We ran r²SCAN+rVV10 on BeBi$_{2}$Cs$_{4}$ in R$\bar{3}$m, no. 166 and found that its volume is 51 Å³ per atom.

When Ag2Te3 in Immm is calculated with r²SCAN+rVV10, the energy of formation is 0.0 eV per atom.

We ran r²SCAN+rVV10 on Bi$_{2}$Sb$_{3}$ in Cm, no. 8 and found that its states at the Fermi level per eV per atom of its element (Bi 6s) is 0.005, its states at the Fermi level per eV per atom of its element (Bi 6p) is 0.017, its states at the Fermi level per eV per atom of its element (Sb 5s) is 0.004 and its states at the Fermi level per eV per atom of its element (Sb 5p) is 0.029.

When Mg2MnTe3 in Cc is calculated with r²SCAN+rVV10, the elastic constant (C44) is 11.0 GPa, the elastic constant (C55) is 11.0 GPa, the elastic constant (C66) is 14.4 GPa, the elastic constant (C15) is 4.8 GPa, the elastic constant (C25) is -4.7 GPa and the elastic constant (C35) is 0.1 GPa.

We ran r2SCAN on Bi2O2Se in I4/mmm and found that its electron density of states mass is 0.21 m_e, its effective density of conduction states at 300 K is 2.5e+18 per cm³, its distance to the next conduction band is 3.46 eV, its hole mass is 0.64 m_e, its hole density of states mass is 3.5 m_e and its effective density of valence states at 300 K is 1.7e+20 per cm³. Measurements on it find a hole mass of 0.3 m_e (single crystal, transverse, ARPES).

We ran r2SCAN on CaPdCuSi2 in I-4m2 and found that its resistivity times mean free path along worst axis is 12.7 ×10⁻¹⁶ Ω m².

We ran r²SCAN+rVV10 on Na$_{3}$P$_{2}$SbSr$_{3}$ in P$\bar{6}$2m, no. 189 and found that its hole mass (in the ab plane) is 2.7 m_e and its hole mass (along c) is 0.24 m_e.

When C$_{18}$H$_{16}$ClN$_{2}$OP in P$\bar{1}$, no. 2 is calculated with r²SCAN+rVV10, the energy above hull is 225 meV/atom, the cohesive energy is 5.05 eV/atom and the density is 1.42 g/cm³.